Simulation summary

1. NaBa2B17C in Cm: r²SCAN V/N 10.6 Å³/atom
2. K2NaYAl2V8Si14O46 in P1: r²SCAN+U+rVV10 V/N 17.9 Å³/atom
3. ordered In0.5Al0.5Bi in Pna21: r²SCAN+rVV10 V/N 34.7 Å³/atom
4. parawollastonite (CaSiO3) in P21/c: r²SCAN0 V/N 13.1 Å³/atom; vs measured: volume = 13.25 Å³/atom (diffraction)